DFT results

Task: estimate the PBEsol+DMFT at 600 K with a fixed double counting, paramagnetic result for τ-Ta₂Co₂₁B₆.
Answer: energy gap from paramagnetic DMFT 0.0 eV, ratio of the DMFT effective mass to the band mass 1.82, γ_DMFT per f.u. 237.2 mJ/(mol K²), maximum DMFT instantaneous local moment √⟨m_z²⟩ 1.65 μB and largest PM-state long-lived site magnetic moment along one axis calculated with DMFT 0.74 μB

Measurements on SrIn2O4 (Pnma) find a band gap of 3.67 eV (orthorhombic, powder, diffuse reflectance).
Q: What does DFT-HSE06 give for SrIn2O4 (Pnma)?
A: The computed direct band gap is 3.52 eV.

Task: estimate the r2SCAN+rVV10 result for the (101) surface of orthorhombic CaAgSb (Pnma, orthorhombic).
Answer: E_surf 0.88 J m-2

Q: What does DFT-r2SCAN give for tetragonal La₂InGa₂ (P4/mbm, tetragonal)?
A: The formation enthalpy is -0.71 eV/atom.

Task: estimate the DFT-r2SCAN result for tetragonal SrMn₂Sb₂ (I4/mmm, tetragonal).
Answer: shear modulus μ 14 GPa and Young's modulus (Y) 37 GPa

Q: What does DFT-r2SCAN give for Ga3AlN4 (Pm)?
A: The shear modulus μ is 118 GPa and the Young's modulus (Y) is 296 GPa.

Task: estimate the r2SCAN+rVV10 result for the (10-10) surface of LiMnO4·3H2O (P63mc) (no spin).
Answer: E_surf 0.26 J m-2

Q: What does DFT-r2SCAN give for cubic perovskite AgMgF3 (Pm-3m)?
A: The shear modulus μ is 44 GPa and the Young's modulus (Y) is 115 GPa.

Q: What does DFT-r2SCAN give for ZrTi3 (P63/mmc)?
A: The formation enthalpy is 0.04 eV/atom.

Task: estimate the DFT-r2SCAN result for tetragonal Mn₂InSn (I4mm, tetragonal).
Answer: magnetization M 0.00 μB per atom

Q: What does DFT-r2SCAN give for the (111) surface of cubic FeCo (Fd3̄m, cubic)?
A: The E_surf is 2.65 J m-2.

Q: What does r2SCAN+rVV10 give for rhombohedral AgSb₂Te₄ (R3̄m, rhombohedral)?
A: The shear modulus μ is 16 GPa and the Young's modulus (Y) is 41 GPa.

Q: What does DFT-HSE06 give for rhombohedral CaHfN₂ (R3̄m, rhombohedral)?
A: The computed band-gap energy is 1.45 eV.

Q: What does r2SCAN+U give for LaCu7O12 (Im-3)?
A: The mass density is 6.62 g cm⁻³ and the energy above the convex hull of competing phases is 83 meV per atom.

Task: estimate the DFT-r2SCAN result for hexagonal HfNbInC (P6₃mc, hexagonal).
Answer: magnetization M 0.00 μB per atom

Q: What does DFT-r2SCAN give for the (010) surface of monoclinic Na₃ScCl₆ (P2₁/c, monoclinic)?
A: The E_surf is 0.25 J m-2.